With HSE06+D3, we obtain for rhombohedral indium monoselenide (-1% uniaxial strain along [1-100]) a volume of 29.9 Å³ per atom. Calculations on Co5Pt [Cmmm] with DFT (PBEsol) yield a volume of 11.3 Å³ per atom. Calculations on In4PAsSb2 [Pmm2] with HSE06 hybrid DFT yield a volume of 30.9 Å³ per atom. With PET-OMat-S (machine-learned potential), we obtain for Nb4Co [I4/m] a volume of 16.8 Å³ per atom. Calculations on CuAl3 [P2/c] with DFT (PBEsol) yield a volume of 14.7 Å³ per atom. With r²SCAN+SOC, we obtain for Ca2La4CoNi3 [Cm] (+1% biaxial strain in the (001) plane) a volume of 26.8 Å³ per atom. With DFT (PBEsol), we obtain for Sc4Sb3Se [Pm-3m] a volume of 23.3 Å³ per atom. With PET-OMAD-S+D3(BJ) (machine-learned potential), we obtain for AsPS3 [Pc] (remark: doubtful: it relaxed to a cell whose proportions differ from the given one's by over 8%) a volume of 19.4 Å³ per atom. Calculations on LiHfRhGe [F-43m] with MS2 yield a volume of 14.7 Å³ per atom. Calculations on ScGe2SbS5 [Cm] with HSE06 hybrid DFT yield a volume of 23.7 Å³ per atom. Calculations on Ag2HgSnSTe3 [Cm] (at 4 GPa) with r2SCAN meta-GGA yield a volume of 28.5 Å³ per atom. With HSE06 hybrid DFT, we obtain for Ti3IrRhIn3 [P-6] a volume of 17.5 Å³ per atom. Calculations on AgInSnSe4 [I-4] with MACE-MPA-0+D3(BJ) (machine-learned potential) yield a volume of 27.4 Å³ per atom. Calculations on TiAl4 [I4/mmm] with EAM (force field) yield a volume of 16.9 Å³ per atom. Calculations on Mo7Ir [Pm-3] with LAK yield a volume of 16.2 Å³ per atom. With HSE06 hybrid DFT, we obtain for Cs2Rb2Au2HCl [P2/m] a volume of 41.9 Å³ per atom. With r2SCAN meta-GGA, we obtain for Hf2Ti3Rh [R-3m] a volume of 18.0 Å³ per atom. Calculations on BaPdSnSi2 [I4mm] with HSE06 hybrid DFT yield a volume of 22.3 Å³ per atom. With OFR2, we obtain for ZrPt5As [P4/mmm] a volume of 16.5 Å³ per atom. With rVV10, we obtain for HfZrTiS6 [Cm] a volume of 21.9 Å³ per atom. Calculations on Mg2ZnN2 [I4/mmm] (-2.4% biaxial strain in the (100) plane) with DFT (PBEsol) yield a volume of 11.4 Å³ per atom. Calculations on FrCsAt2 [P4/mmm] with PET-MAD-S 1.6 (machine-learned potential) yield a volume of 58.6 Å³ per atom. With DFT-LDA, we obtain for Ca2Sb2O7 [C2/m] a volume of 15.6 Å³ per atom. Experiment gives Ca2Sb2O7 (Fd-3m) a volume of 12.27 Å³/atom (diffraction). With HSE06 hybrid DFT, we obtain for ZnY2F8 [C2/m] a volume of 13.4 Å³ per atom.